Within PBEsol, CGe<sub>3</sub>HfSi<sub>3</sub> (Pmm2) (-3% equibiaxial strain in (100)) is found to have a volume of 18.6 Å³ per atom. When unstrained O2Si (P41212) is measured, the volume is 14.11 Å³/atom (10 K, diffraction). α-cristobalite O<sub>2</sub>Si (-1.5% uniaxial deformation along [001]) was studied in PBE, where its volume equals 15.1 Å³ per atom. As<sub>3</sub>Ga<sub>2</sub>In<sub>2</sub>P (R3m) was studied in GFN1-xTB (tight binding), where its volume equals 24.7 Å³ per atom. Within PET-OMAD-S (machine-learned potential), Al<sub>2</sub>Ga<sub>3</sub>P<sub>5</sub> (Imm2) is found to have a volume of 20.3 Å³ per atom. O<sub>6</sub>RuTiV<sub>2</sub> (R3) was studied in PET-OMat-S (machine-learned potential), where its volume equals 10.7 Å³ per atom. Within rVV10, Ba<sub>2</sub>Bi<sub>2</sub>Te<sub>5</sub> (P-3m1) is found to have a volume of 40.2 Å³ per atom. Within PBEsol, N<sub>2</sub>NbTa (P4/mmm) is found to have a volume of 10.5 Å³ per atom. Cd<sub>2</sub>SeTe (R3m) was studied in PBE+D3(BJ), where its volume equals 31.3 Å³ per atom. Within CHGNet 0.3.0 (machine-learned potential), BaK<sub>2</sub>Si<sub>4</sub> (Ima2) (remark: doubtful: it relaxed to a cell whose proportions differ from the given one's by over 8%) is found to have a volume of 30.4 Å³ per atom. MgZnHf2O6 (R3) was studied in LDA, where its volume equals 11.1 Å³ per atom. Within PW91, MgNb2 (P63/mmc) is found to have a volume of 18.4 Å³ per atom. In the lab, Cl6Cs2Te (Fm-3m) shows a volume of 31.65 Å³/atom (diffraction). Within PET-OMAD-S (machine-learned potential), vacancy-ordered double perovskite Cl<sub>6</sub>Cs<sub>2</sub>Te is found to have a volume of 31.6 Å³ per atom. Within PBE, HfTi3O8 (P2/m) (-1.2% biaxial strain in the (001) plane) is found to have a volume of 11.1 Å³ per atom. Al<sub>2</sub>LuO<sub>6</sub>Y (P4/mmm) was studied in PBE, where its volume equals 10.0 Å³ per atom. Hf<sub>3</sub>N<sub>8</sub>Nb<sub>5</sub> (Fmm2) was studied in MACE-MPA-0 (machine-learned potential), where its volume equals 11.1 Å³ per atom. Within revPBE+D3(BJ), GaSb is found to have a volume of 28.4 Å³ per atom. Within PBEsol, AsIn<sub>4</sub>Sb<sub>3</sub> (P-4m2) is found to have a volume of 33.0 Å³ per atom. Co<sub>3</sub>PdSi<sub>4</sub> (R3) was studied in MACE-MPA-0 (machine-learned potential), where its volume equals 11.5 Å³ per atom. Within PBE, CdO<sub>6</sub>Sn<sub>2</sub>Zn (R3) is found to have a volume of 12.9 Å³ per atom. When CdF2 (Fm-3m) is measured, the volume is 13.03 Å³/atom (diffraction). Within LDA+U, cubic CdF<sub>2</sub> is found to have a volume of 12.5 Å³ per atom. Within GFN1-xTB (tight binding), Ge<sub>2</sub>Si<sub>3</sub>Sn (Imm2) (-2.4% uniaxial deformation along [100]) is found to have a volume of 24.0 Å³ per atom. Cu<sub>2</sub>O<sub>3</sub>Sr (Cmmm) was studied in r2SCAN, where its volume equals 13.2 Å³ per atom. Within MACE-MPA-0 (machine-learned potential), Al<sub>2</sub>GaP<sub>3</sub> (Cmc2<sub>1</sub>) (Cmc21 atomic arrangement with 56% mixed pairs) is found to have a volume of 20.9 Å³ per atom. Hf<sub>2</sub>NbO<sub>8</sub>V (Pmm2) was studied in PBEsol, where its volume equals 10.3 Å³ per atom.